Simulation summary

Compound & Symmetry & Method & Result & experiment \\
\hline
triclinic FePtCl$_6$·6H$_2$O & P$\bar{1}$ & r2SCAN+U+rVV10 & principal EFG component V$_{zz}$ at the Fe site 20.1 ×10²¹ V/m²; Fe quadrupolar asymmetry parameter η$_Q$ 0.02 & - \\
monoclinic RbCuAsSe$_3$ & P2$_1$/m & r2SCAN+rVV10 & nearest-neighbour bond length d(Cu–Se) 2.41 Å; nearest-neighbour bond length d(As–Se) 2.52 Å; nearest-neighbour bond length d(Rb–Se) 3.44 Å & - \\
triclinic Ag$_2$Au$_3$ & P$\bar{1}$ & r²SCAN & plasma frequency ω$_p$ 7.57 eV; rms electron group velocity at E$_F$ 12.2 ×10⁵ m/s; electrical resistivity times electron MFP 10.8 ×10⁻¹⁶ Ω m²; lowest free-carrier plasma energy 7.29 eV; plasma frequency along the direction where it is highest 7.90 eV; ρ$_{0λ}$ along the best axis 10.0 ×10⁻¹⁶ Ω m² & - \\
triclinic NbV$_2$Mo$_6$ & P$\bar{1}$ & r²SCAN & ε″ (interband, 0.5 eV) 71; ε″ (interband, 0.75 eV) 41; ε″ (interband, 1 eV) 39; ε″ (interband, 1.25 eV) 39; ε″ (interband, 1.5 eV) 35; ε″ (interband, 2 eV) 28 & - \\
orthorhombic Ca$_3$LaAu$_2$ & Pmc2$_1$ & r²SCAN & stiffness coefficient c$_{44}$ 13.3 GPa; stiffness coefficient c$_{55}$ 19.7 GPa; stiffness coefficient c$_{66}$ 21.1 GPa & - \\
tetragonal LaPuCd$_2$As$_2$O$_2$ & P4mm & r²SCAN & net magnetic moment μ 0.0 Bohr magnetons per atom & - \\
rhombohedral MgZrO$_3$ (magnesium zirconium trioxide) & R$\bar{3}$ & r²SCAN & electron DOS mass m$_{de}$ 14 mₑ; conduction-band effective DOS at room temperature 1.3e+21 cm^-3; spacing of the two lowest CBs 0.20 eV; hole mass 3.8 mₑ; density of states effective mass of holes 17 mₑ; effective density of states in the valence band at room temperature 1.7e+21 cm^-3 & - \\
Ti6NiRh & I4/mmm & r²SCAN & reflectance (λ = 450 nm) 50 %; reflectance (λ = 550 nm) 52 %; reflectance (λ = 633 nm) 57 %; reflectance (λ = 650 nm) 58 % & - \\
InPt$_{4}$Tb & No. 216 & r²SCAN & plasma frequency ω$_p$ 3.70 eV; rms electron group velocity at E$_F$ 4.06 ×10⁵ m/s; electrical resistivity times electron MFP 15.2 ×10⁻¹⁶ Ω m² & - \\
double perovskite Ca$_2$MgTeO$_6$ & - & HSE06 & computed E$_g$ (direct) 5.34 eV; computed E$_g$^SOC 5.19 eV; computed minimum direct band gap with spin-orbit coupling 5.34 eV & - \\
Zn6As5 & R-3c & r²SCAN & volume per atom 19 Å^3/atom & - \\
monoclinic Mg$_2$Pd$_2$Zn$_3$ & C2/m & r²SCAN & ratio of absorption cross-section to particle volume for a small sphere suspended in water at wavelengths of 400 to 700 nm 19 μm²/μm³; ratio of absorption cross-section to particle volume for a small sphere suspended in water at wavelengths of 700 to 1350 nm 4.3 μm²/μm³ & - \\
cubic BaFeAl$_3$ & Pm$\bar{3}$m & r²SCAN & net magnetic moment μ 0.0 Bohr magnetons per atom & - \\
Zr2MoO4(PO4)2 & Pbcn & r2SCAN shifted to the HSE06 gap & photon energy at which the direct absorption coefficient reaches 1 μm⁻¹ 4.82 eV; computed onset–gap separation (E$_{onset}$ − E$_{gap}$) 0.11 eV; photon energy at which the direct absorption coefficient reaches 10 μm⁻¹ 5.29 eV; direct contribution to the absorption coefficient at 589 nm 0.00 per μm; photovoltaic efficiency limit of a 0.5 μm film from direct optical transitions 0.0 % & - \\
orthorhombic BaTi$_4$O$_6$ & Pmm2 & r2SCAN+U & ⟨q$_{Bader}$⟩(Ba) 1.59 e; ⟨q$_{Bader}$⟩(Ti) 1.62 e; ⟨q$_{Bader}$⟩(O) -1.35 e & - \\
wurtzite lithium chloride & - & r²SCAN & B/G ratio 2.85; longitudinal wave speed c$_L$ 4.73 km/s; transverse elastic wave velocity v$_t$ 2.32 km/s; average speed of sound 2.60 km/s; θ$_D$ 283 K; minimum lattice thermal conductivity κ$_{min}$ 0.70 W m-1 K-1 & LiCl (Fm-3m): Debye temperature = 422 K (calorimetric, low-temperature limit); LiCl (rock salt, Fm-3m): longitudinal speed of sound = 5.17 km/s (300 K, Hill average of measured single-crystal constants, ultrasonic pulse), transverse speed of sound = 3.108 km/s (300 K, Hill average of measured single-crystal constants, ultrasonic pulse) \\
tetragonal RbGeBr$_2$Cl & P4/mmm & r2SCAN+rVV10 & volume per atom 31 Å^3/atom & - \\
CdC7H2O6·3H2O & P1 & r²SCAN & compression modulus 30 GPa & - \\
cubic ZrPtZn$_2$ & F$\bar{4}$3m & r²SCAN & CIELAB lightness 75; color coordinate a* 6; b* coordinate in CIELAB colour space 1; metric chroma C*$_{ab}$ 6 & - \\
LiGa(NH2)4 & P21 & r2SCAN+rVV10 & abs(C$_Q$) for Ga 4.76 MHz; highest NQR transition frequency for Ga 2.63 MHz & - \\
cubic TaMnFeCo & F$\bar{4}$3m & r²SCAN & formation energy -0.1 eV/atom & - \\
La4Bi2N2Se & C2/m & r2SCAN+rVV10 & stiffness coefficient c$_{46}$ -1.7 GPa & - \\
HfNbMo4 & Cmmm & r²SCAN & Hf 5d orbital occupancy per atom 3.0; occupied Hf 5d band center relative to the Fermi level -2.12 eV; Nb 4d orbital occupancy per atom 4.1; occupied Nb 4d band center relative to the Fermi level -2.14 eV; Mo 4d orbital occupancy per atom 5.2; occupied Mo 4d band center relative to the Fermi level -2.23 eV & - \\
orthorhombic Zr$_2$AuGa$_3$ & Fmmm & r²SCAN & reflectance (λ = 450 nm) 52 %; reflectance (λ = 550 nm) 51 %; reflectance (λ = 633 nm) 51 %; reflectance (λ = 650 nm) 51 % & - \\
cubic Mg$_{16}$ZnAl$_{12}$ & I$\bar{4}$3m & r²SCAN & ε′(633 nm) -39; imaginary permittivity ε″ at 633 nm 27 & - \\
WNi3Rh & P21/m & r²SCAN & CIELAB lightness 83; color coordinate a* 0.00; b* coordinate in CIELAB colour space -1; metric chroma C*$_{ab}$ 1 & - \\
orthorhombic BaP$_4$Te$_2$ & Pnma & r²SCAN & r²SCAN bandgap excluding SOC 1.32 eV & - \\
MgCu6Ga6 & Immm & r²SCAN & Cu 3d orbital occupancy per atom 9.7; occupied Cu 3d band center relative to the Fermi level -3.77 eV; Ga 4s orbital occupancy per atom 1.3; occupied Ga 4s band center relative to the Fermi level -6.60 eV; Ga 4p orbital occupancy per atom 2.5; occupied Ga 4p band center relative to the Fermi level -4.02 eV & - \\
Ti5Rh4Au & Pmmm & r²SCAN & total DOS at the Fermi energy calculated with SOC 0.82 per eV per atom & - \\
Ba3Zn2As4 & C2/m & r2SCAN+rVV10 & ε′(633 nm) 15; imaginary permittivity ε″ at 633 nm 4.2 & - \\
Pb3P2S8 & P213 & r2SCAN+rVV10 & computed electronic band gap 2.5 eV & band gap = 2.4 eV (cubic acentric Pb3P2S8, powder, 300 K, UV-Vis diffuse reflectance) \\
tetragonal LaCu$_2$As$_2$ & P4/nmm & r²SCAN & volume per atom 18 Å^3/atom & - \\